Within DFT (PBE), ScPtAuIn in F-43m is found to have a total magnetic moment per atom of 0.00 Bohr magnetons per atom.
Within DFT (r2SCAN), HgB3O5 in P-1 is found to have an average volume per atom of 12.4 Å3/atom.
GaZn2Ge2As5 in C2 was studied in hybrid DFT (HSE06), where its computed minimum direct band gap equals 1.01 eV.
Se2S10 in C2/m was studied in r2SCAN+D4, where its ΔEf equals 0.03 eV atom⁻¹.
Al2CuPN4 in I-4 was studied in HSEsol, where its computed minimum direct band gap equals 4.31 eV, its D_calc equals 4.36 g/cm3 and its signed distance to the hull of all other phases (positive above) equals 10 meV per atom.
Within DFT (r2SCAN), Zr2Hf3Ge3 in P6_3/mcm is found to have an average volume per atom of 19.3 Å3/atom.
Ag7ZrF15 in Cm was studied in DD-r2SCANH with spin-orbit coupling, where its computed band gap equals 1.18 eV.
Within DFT (r2SCAN), TiMnCoSi in P42/mmc is found to have a D_calc of 6.84 g/cm3, an E_coh of 4.87 eV atom⁻¹ and a total DOS at the Fermi energy of 0.36 per eV per atom.
TaLi3O4 in P6_3mc was studied in hybrid DFT (HSE06), where its average volume per atom equals 11.2 Å3/atom. When TaLi3O4 (C2/c) is measured, the volume is 9.39 Å³/atom (diffraction).
Within r2SCAN+U, Fe2MgF7 in P1 (remark: the magnetic order is undecided) is found to have a maximum local magnetic moment of 4.01 μ_B, a saturation magnetization of 0.50 T and a ferromagnetic stabilization energy relative to the lowest competing magnetic order of -24.3 meV per magnetic atom.
Cu6Fe2SnS8 in P-4m2 was studied in DFT (r2SCAN), where its total magnetic moment per atom equals 0.00 Bohr magnetons per atom.
The (001) surface of TiNbC2 in P4/mmm was studied in DFT (r2SCAN), where its surface energy per unit area equals 1.63 J m-2.